Crystal & Symmetry & Case & Functional & Remark & Result & observed \\
\hline
B2 RhAl & Pm-3m & - & SevenNet-l3i5 (machine-learned potential) & - & Hill-averaged shear modulus G$_H$ 48.39 GPa; Hill-averaged Young's modulus 134.3 GPa; elastic stiffness c11 224.3 GPa; elastic stiffness c12 187.2 GPa; elastic stiffness c44 89.93 GPa; Poisson's ratio (Hill) 0.388 & - \\
tetragonal TiNbC$_2$ & P4/mmm, #123 & - & PET-OMAD-S (machine-learned potential) & - & Hill-averaged shear modulus G$_H$ 159.4 GPa; Hill-averaged Young's modulus 396.1 GPa; elastic stiffness c11 464.5 GPa; elastic stiffness c12 194.2 GPa; elastic stiffness c13 106.2 GPa; elastic stiffness c33 564.3 GPa & - \\
cubic Cr$_3$InN$_4$ & Pm$\bar{3}$m, #221 & - & SevenNet-l3i5 (machine-learned potential) & not the ground state & Hill-averaged shear modulus G$_H$ 88.55 GPa; Hill-averaged Young's modulus 232.4 GPa; elastic stiffness c11 351.1 GPa; elastic stiffness c12 133.6 GPa; elastic stiffness c44 77.16 GPa; Poisson's ratio (Hill) 0.312 & - \\
monoclinic ordered Ta$_{0.25}$Nb$_{0.75}$As$_{0.5}$Sb$_{0.5}$ & Cm, #8 & - & MACE-MPA-0 (machine-learned potential) & - & Hill-averaged shear modulus G$_H$ 81.03 GPa; Hill-averaged Young's modulus 208.0 GPa; Poisson's ratio (Hill) 0.283; longitudinal sound speed in the polycrystalline material 5.434 km s⁻¹; S-wave velocity of the polycrystalline material 2.988 km s⁻¹; θ$_D$ from elastic constants 368.3 K & - \\
C40 NbSi2 & P6222 & - & MACE-MPA-0 (machine-learned potential) & - & Hill-averaged shear modulus G$_H$ 135.0 GPa; Hill-averaged Young's modulus 338.3 GPa; elastic stiffness c11 387.2 GPa; elastic stiffness c12 104.8 GPa; elastic stiffness c13 155.2 GPa; elastic stiffness c33 475.3 GPa & shear modulus 153.2 GPa (single crystal, resonant ultrasound spectroscopy), Young's modulus 362.8 GPa (single crystal, resonant ultrasound spectroscopy), C11 380.2 GPa (single crystal, resonant ultrasound spectroscopy), C12 75.9 GPa (single crystal, resonant ultrasound spectroscopy), C13 88.3 GPa (single crystal, resonant ultrasound spectroscopy), C33 468 GPa (single crystal, resonant ultrasound spectroscopy) \\
rhombohedral ordered In$_{0.4}$Ga$_{0.4}$Al$_{0.2}$N & R$\bar{3}$m, #166 & - & MACE-MPA-0 (machine-learned potential) & - & Hill-averaged shear modulus G$_H$ 106.8 GPa; Hill-averaged Young's modulus 272.1 GPa; elastic stiffness c11 356.2 GPa; elastic stiffness c12 142.5 GPa; elastic stiffness c13 97.99 GPa; elastic stiffness c33 414.5 GPa & - \\
monoclinic In$_3$As$_2$Sb & Pm, #6 & - & DFT-PBE & doubtful & Hill-averaged shear modulus G$_H$ 22.13 GPa; Hill-averaged Young's modulus 56.80 GPa; Poisson's ratio (Hill) 0.283; estimated Vickers hardness (empirical correlation) 3.342 GPa; longitudinal sound speed in the polycrystalline material 3.696 km s⁻¹; S-wave velocity of the polycrystalline material 2.032 km s⁻¹ & - \\
trigonal Cd$_6$Se$_5$Te & P3m1, #156 & - & Stillinger-Weber (force field) & - & Hill-averaged shear modulus G$_H$ 28.13 GPa; Hill-averaged Young's modulus 71.21 GPa; elastic stiffness c11 88.37 GPa; elastic stiffness c12 32.55 GPa; elastic stiffness c13 29.59 GPa; elastic stiffness c33 95.91 GPa & - \\
trigonal ordered In$_{0.75}$Ga$_{0.25}$Te$_{0.5}$Se$_{0.5}$ & P3m1, #156 & - & PET-OMAD-S+D3(BJ) (machine-learned potential) & - & Hill-averaged shear modulus G$_H$ 15.04 GPa; Hill-averaged Young's modulus 39.23 GPa; elastic stiffness c11 60.89 GPa; elastic stiffness c12 23.43 GPa; elastic stiffness c13 18.53 GPa; elastic stiffness c33 57.62 GPa & - \\
tetragonal Zr$_2$Ge$_2$PBr & P4mm, #99 & - & PET-MAD-S 1.6 (machine-learned potential) & - & Hill-averaged shear modulus G$_H$ 63.57 GPa; Hill-averaged Young's modulus 157.8 GPa; elastic stiffness c11 164.1 GPa; elastic stiffness c12 69.12 GPa; elastic stiffness c13 68.88 GPa; elastic stiffness c33 173.7 GPa & - \\
orthorhombic CrNi$_2$B$_3$ & Amm2, #38 & - & MACE-MPA-0 (machine-learned potential) & - & Hill-averaged shear modulus G$_H$ 120.9 GPa; Hill-averaged Young's modulus 310.1 GPa & - \\
tetragonal CrTiN$_2$ & P4/mmm, #123 & on the lattice of CrZrN2 & PET-OMat-S (machine-learned potential) & - & Hill-averaged shear modulus G$_H$ 72.69 GPa; Hill-averaged Young's modulus 183.8 GPa; elastic stiffness c11 233.2 GPa; elastic stiffness c12 33.06 GPa; elastic stiffness c13 106.7 GPa; elastic stiffness c33 225.6 GPa & - \\
rhombohedral LuScB$_2$S$_6$ & R$\bar{3}$, #148 & - & PET-OMat-S+D3(BJ) (machine-learned potential) & - & Hill-averaged shear modulus G$_H$ 30.01 GPa; Hill-averaged Young's modulus 79.44 GPa; elastic stiffness c11 136.2 GPa; elastic stiffness c12 66.42 GPa; elastic stiffness c13 55.80 GPa; elastic stiffness c33 79.46 GPa & - \\
zinc-blende SiGe & F-43m & - & SCAN & - & Hill-averaged shear modulus G$_H$ 63.20 GPa; Hill-averaged Young's modulus 152.1 GPa; elastic stiffness c11 148.0 GPa; elastic stiffness c12 54.06 GPa; elastic stiffness c44 77.09 GPa & - \\
SnTe & R-3m & on the lattice of GeTe & PET-OMat-S (machine-learned potential) & - & Hill-averaged shear modulus G$_H$ 22.90 GPa; Hill-averaged Young's modulus 61.97 GPa; Poisson's ratio (Hill) 0.353; longitudinal sound speed in the polycrystalline material 3.740 km s⁻¹; S-wave velocity of the polycrystalline material 1.781 km s⁻¹; θ$_D$ from elastic constants 195.7 K & unstrained SnTe (Fm-3m): shear modulus 19.7 GPa (ultrasonic pulse echo), Young's modulus 51.2 GPa (ultrasonic pulse echo), Poisson's ratio 0.267 (isotropic average of measured elastic constants), longitudinal speed of sound 3.23 km/s (298 K), transverse speed of sound 1750 m/s (ultrasonic pulse echo); unstrained SnTe (cubic, Fm-3m): Debye temperature 132 K \\
PtCoB2 & Pmn21 & - & MACE-MPA-0 (machine-learned potential) & - & Hill-averaged shear modulus G$_H$ 63.57 GPa; Hill-averaged Young's modulus 172.2 GPa & - \\